Computed values

crystal & space group & case & method & volume [Å³ per atom] & experiment \\
\hline
C14H10Br2 & P21/c & pressure: 0.5 GPa & r2SCAN+D3(BJ) & 10.7 & C14H10Br2 (P21/c) at ambient pressure: volume 11.83 Å³/atom (293 K, diffraction) \\